Calculated properties

| formula | symmetry | system | theory | remark | result | observed |
|---|---|---|---|---|---|---|
| silicon phosphide | No. 58 | at 8 GPa | HSEsol | - | theoretical band gap 0.00 eV | SiP (Cmc21) at ambient pressure: band gap = 1.71 eV |
| UPt₂Ge₂ | No. 129 | - | DFT-PBEsol | - | volume 18.1 Å³ per atom | - |
| CaCdAl₄Ge₂ | No. 166 | at the lattice parameters of CaCuAl₄Ge₂ | DFT (r2SCAN) | - | mean distance to the nearest neighbour 2.575 Å; mean distance from the Cd site to its 8 nearest neighbours 2.596 Å | - |
| Ti3Fe4Sn | P4/mmm | - | DFT (r2SCAN) | - | volume 13.2 Å³ per atom | - |
| silver thioarsenate | No. 31 | - | hybrid DFT (HSE06) | - | lattice constant a 7.907 Å; lattice constant b 6.991 Å; lattice constant c 6.654 Å; density 4.756 g/cm³; mean distance to the nearest neighbour 2.318 Å; shortest distance from As to its first shell of neighbours 2.174 Å | a = 7.801, b = 6.973, c = 6.567 Å (diffraction, on the paper's own axes) |
| FeIr2Ga3 | P4/mmm | - | DFT (r2SCAN) | - | bulk modulus 234 GPa | - |
| LaHgPb | No. 186 | - | DFT (r2SCAN) | - | density of states within about 0.2 eV of the Fermi level 0.585 states/eV per atom; shear modulus (Hill average) 17.80 GPa; Young's modulus (Hill average) 47.81 GPa; elastic constant C11 81.17 GPa; elastic constant C12 61.08 GPa; elastic constant C13 31.43 GPa | - |
| Sc₄SnSbTe₂ | No. 10 | - | MACE-MPA-0 (machine-learned potential) | - | lowest optical phonon at the zone centre (negative if imaginary) 59.02 cm⁻¹ | - |
| Hf₂Ti₆SiGe₃ | No. 5 | - | DFT-PBEsol | - | theoretical band gap 0.00 eV | - |
| Sc₅AgS₈ | No. 216 | under biaxial strain of +0.5% in the (111) plane | hybrid DFT (HSE06) | - | theoretical band gap 2.44 eV | - |
| C10H5ClO3 | P-1 | - | HSE06+D3(BJ) | - | theoretical smallest direct gap 3.953 eV | - |
| wurtzite InP | P63mc | +1.5% shear strain between [0001] and [1-100] | RS-DDH | - | theoretical band gap 1.20 eV | InP (P63mc): band gap = 1.42 eV (nanostructure, 300 K, photoluminescence) |
| K₄Cu₂PSb | No. 38 | - | hybrid DFT (HSE06) | - | theoretical smallest direct gap 1.961 eV | - |
| Ag₃AlF₈ | No. 21 | -1% [100] uniaxial strain | AM05 | - | density of states within about 0.4 eV of the Fermi level 0.532 states/eV per atom | - |
| ordered Hf₀.₅Ti₀.₅O₂ | No. 6 | at the lattice parameters of HfZrO₄ | HSEsol | - | theoretical band gap 3.81 eV | Hf0.5Ti0.5O2 (orthorhombic, Pbcn): optical gap = 3.42 eV (film, annealed, indirect allowed transition, XPS Hf:Ti 0.38:0.62, optical absorption) |
| BaSeF6 | C2 | - | HSE12s | - | theoretical band gap 5.92 eV | - |
| Ca₂LaCuSe₄ | No. 65 | - | DFT (r2SCAN) | doubtful | hole mass (harmonic mean over directions) 0.652 m_e | - |
| orthorhombic germanium monosulfide | No. 62 | under +1.8% shear between [100] and [010] | DFT (LDA) | doubtful | mean electron effective mass 0.28 electron masses | - |
| In₃Ga₄P₆As | No. 8 | - | DFT-PBEsol | - | volume 22.6 Å³ per atom | - |
| Zr₂CoNiBi₂ | No. 115 | - | hybrid DFT (HSE06) | - | volume 19.6 Å³ per atom | - |
| LiZrCoSi | F-43m | - | PBEsol+DMFT | - | largest lasting moment of a d shell in the paramagnet 0.031 μB; largest instantaneous moment of a d shell 1.386 μB | - |
| NaGaGeSe₄ | No. 82 | - | hybrid DFT (HSE06) | - | theoretical smallest direct gap 3.123 eV; hole mass (harmonic mean over directions) 0.860 m_e | - |
| Ca₂Y₄Au₄ZnAgIn₆ | No. 44 | - | BEEF-vdW | - | density of states within about 0.4 eV of the Fermi level 0.411 states/eV per atom | - |
| Mg2C3 | Pnnm | at 3 GPa | hybrid DFT (HSE06) | - | mean electron effective mass 0.44 electron masses | - |
| C32H22CuN8O4S4 | P1 | at 2 GPa | r²SCAN+D3(BJ) | doubtful | hole mass (harmonic mean over directions) 2.521 m_e | - |
| Mg₆Co₄ZnCdSi₄ | No. 8 | - | DFT (r2SCAN) | - | formation energy -0.18 eV per atom | - |
| Sc2MnNi2 | Immm | - | DFT (LDA) | not the ground state; doubtful: it includes the strain energy of another functional's geometry | formation energy -0.23 eV per atom | - |
| Pb₂MnNSb | No. 123 | at the lattice parameters of Pb₂CaNSb | hybrid DFT (HSE06) | - | theoretical band gap 0.00 eV | - |
| TiPt₃Al₅ | No. 44 | ε = +3% along [100], all other strain components zero | WC | - | theoretical band gap 0.00 eV | - |
| SrZnYTaO₆ | No. 216 | - | hybrid DFT (HSE06) | doubtful: two programs disagree under PBEsol | mean electron effective mass 0.74 electron masses | - |
| Mo₂GaC MAX phase | - | - | PET-OMAD-S (machine-learned potential) | - | volume 13.0 Å³ per atom | - |
| C₆H₆Se₄ | No. 4 | at 1 GPa | r²SCAN+D3(BJ) | - | volume 12.9 Å³ per atom | - |